Calculated properties

L12 Pt3In (space group Pm-3m) was studied in PBEsol, where its phonon-limited resistivity at 300 K equals 20 μΩ cm.
Experimentally, unstrained Nb2AlC (P63/mmc) has a resistivity of 29.4 μΩ cm (ceramic). Within PBEsol, Nb$_{2}$AlC MAX phase (-4.5% biaxial strain in the (10-10) plane, other dimensions held) is found to have a phonon-limited resistivity at 300 K of 12 μΩ cm.
In experiments on unstrained W (Im-3m), the resistivity is 5.5 μΩ cm (bulk value). Within r²SCAN, W (+2% biaxial strain in the (111) plane, other dimensions held) is found to have a phonon-limited resistivity at 300 K of 6 μΩ cm.
In the lab, LuH2 (Fm-3m) shows a resistivity of 9.3 μΩ cm (cubic fluorite, 295 K, four-probe resistivity). Within r²SCAN, fluorite-type LuH$_{2}$ is found to have a phonon-limited resistivity at 300 K of 14 μΩ cm.
As measured, unstrained Cu (Fm-3m) has a resistivity of 1.72 μΩ cm (bulk). Within r²SCAN, Cu (+3% uniaxial strain along [111]) is found to have a phonon-limited resistivity at 300 K of 2 μΩ cm.
Within r²SCAN, A15 V$_{3}$Ir is found to have a phonon-limited resistivity at 300 K of 16 μΩ cm.
Measurements on unstrained Cd (hcp, P63/mmc) find a resistivity of 7.4 μΩ cm (polycrystal, 295 K). hcp Cd (space group P63/mmc) (+1.6% uniaxial strain along [0001], other dimensions held) was studied in r²SCAN, where its phonon-limited resistivity at 300 K equals 19 μΩ cm.
Within r²SCAN, BaAlGa intermetallic (space group P$\bar{6}$m2) is found to have a phonon-limited resistivity at 300 K of 75 μΩ cm.
Measurements on unstrained RuO2 (P42/mnm) find a resistivity of 35 μΩ cm. Within PBEsol, the ruthenium oxide RuO$_{2}$ (space group P4$_{2}$/mnm) (+1% uniaxial strain along [001]) is found to have a phonon-limited resistivity at 300 K of 36 μΩ cm.
Within PBEsol, TaNbC2 (space group P-3m1) is found to have a phonon-limited resistivity at 300 K of 31 μΩ cm.
Within PBEsol, the tantalum tungsten nitride TaWN$_{2}$ (space group Imm2) is found to have a phonon-limited resistivity at 300 K of 21 μΩ cm.
hexagonal NiS was studied in PBEsol, where its phonon-limited resistivity at 300 K equals 41 μΩ cm.